Computed values

orthorhombic Al₂Cu₃Ca (space group Cmmm) by r2SCAN → net magnetic moment 0.00 μB/atom
monoclinic Mg₈IO₃₁S₇F (space group Cm) by r2SCAN0 → density 3.22 g/cm³, energy above competing phases 48 meV/atom
tetragonal Ga₂Mg₄N (space group I4₁/amd) by r2SCAN → energy of the cheapest swap of two unlike atoms 2.02 eV
orthorhombic Cu₅Rb₂Te₅ (space group Cmcm), slab: large by r2SCAN → adsorption energy of H by r2SCAN 0.14 eV
rhombohedral Dy₂O₃ (space group R-3m) by r2SCAN → shear modulus 42 GPa, Young's modulus 116 GPa; vs experiment: Dy2O3 (Ia-3): Young's modulus = 170.5 GPa (ceramic, pore-free); Dy2O3 (Mn2O3 type, Ia-3): shear modulus = 64.4 GPa (polycrystal, 298 K, resonance)
orthorhombic HfGe₂ (space group Immm) by r2SCAN → net magnetic moment 0.00 μB/atom
rhombohedral BSe (space group R3m) by HSE06+D3 → formation energy -0.23 eV/atom
ZrTaN (space group P4/nmm) by r2SCAN → bulk modulus 225 GPa
SrThCu2Ge2N2 (space group P4mm) by PBEsol → shear modulus 63 GPa, Young's modulus 162 GPa
monoclinic CoLa₂LiO₆ (space group P2₁/c) by r2SCAN → density 6.57 g/cm³, cohesive energy 5.71 eV/atom
cubic BeMn₁₆Nb₁₅ (space group Fm-3m), (331)-oriented surface, treated as non-magnetic by r2SCAN → surface energy 3.10 J/m2
tetragonal SnZr₃ (space group P4/mmm), treated as non-magnetic by r2SCAN → calculated band gap 0.00 eV; vs experiment: SnZr3 (A15, Pm-3n): band gap = 0 eV (a metal, no gap)
hexagonal Mg₇TmB₁₆ (space group P6/mmm) by PBEsol (remark: 4f levels left out) → calculated band gap 0.00 eV
orthorhombic InLa₃₁O₃₂Se₈S₁₆ (space group Cmm2) by r2SCAN → density 5.62 g/cm³, energy above competing phases 16 meV/atom, cohesive energy 6.29 eV/atom
orthorhombic Ga₄Bi₂O₉ (space group Pbam) by r2SCAN+rVV10 → shear modulus 58 GPa, Young's modulus 148 GPa
orthorhombic SnGa₂ZnN₄ (space group Cmc2₁) by r2SCAN → net magnetic moment 0.00 μB/atom
hexagonal InNi₂NaTe₂ (space group P6₃/mmc) by r2SCAN → volume 21.6 Å³/atom
Ba2Cu2HfS5 (space group C2/m) by r2SCAN → shear modulus 34 GPa, Young's modulus 85 GPa
Y7Ni22 (space group Fm-3m) by r2SCAN → bulk modulus 129 GPa
rhombohedral ScSrS₂ (space group R-3m) by r2SCAN → surface energy of the lowest termination of the easiest face 0.54 J/m², work function of the lowest termination of the easiest face 2.00 eV
rhombohedral Bi₂Te₃ (space group R-3m), (0001)-oriented surface by r2SCAN+D4 → ionization energy 5.65 eV; vs experiment: Bi2Te3 (R-3m): ionisation energy = 5.3 eV (photoemission threshold)
cubic Pt₆Ru₃Ti₇N₃ (space group Pm-3m) by r2SCAN → volume 13.2 Å³/atom
trigonal Zn₄TeSe₃ (space group P3m1) by r2SCAN+rVV10 → shear modulus 28 GPa, Young's modulus 72 GPa
cubic Co₂MnV (space group Fm-3m) by r2SCAN → largest atomic moment 3.36 μB, magnetisation 1.45 T, size of the spin polarisation at Fermi level 75 %, lead of parallel spins over the best other order 109 meV per magnetic atom
monoclinic W₁₀Sb₃Se₁₇ (space group Pm) by r2SCAN+rVV10 → calculated band gap 0.00 eV
δ-SnAu (space group P6₃/mmc) by r2SCAN+rVV10 → shear modulus 24 GPa, Young's modulus 67 GPa; vs experiment: Young's modulus = 71 GPa (δ, bulk specimen, resonance)
tetragonal InTlTe₂ (space group I4/mcm) by r2SCAN+rVV10 → calculated least direct gap 0.93 eV
monoclinic AlGaPtPd (space group P2₁) by r2SCAN → net magnetic moment 0.00 μB/atom
phenakite (Be₂SiO₄) by HSE06 → calculated band gap 7.91 eV; vs experiment: band gap = 8.5 eV (single crystal, 300 K, estimate from VUV reflection and luminescence excitation spectra)
orthorhombic In₂TlF₇ (space group Cmmm) by r2SCAN+rVV10 → density 6.24 g/cm³, energy above competing phases -4 meV/atom, cohesive energy 4.08 eV/atom
monoclinic AuLu₂₃Ba₁₂O₄₈ (space group Pm), treated as non-magnetic by r2SCAN → formation energy -3.42 eV/atom
BaCaBe4N4 (space group P4/nbm) by r2SCAN → bulk modulus 112 GPa